Simulation summary

rigid-ion Morse (force field) gives Cu2O in Pn-3m (under uniaxial strain of +3% in the [111] direction, other dimensions fixed) an energy relative to the unstrained cell of 4.828 meV/atom and a uniaxial stress, positive in tension of 3.911 GPa.

Measurements on RuBaO3 (R-3m) find a volume of 13.78 Å³/atom (diffraction). LDA gives cubic perovskite RuBaO3 (remark: doubtful) a volume of 12.3 Å³/atom.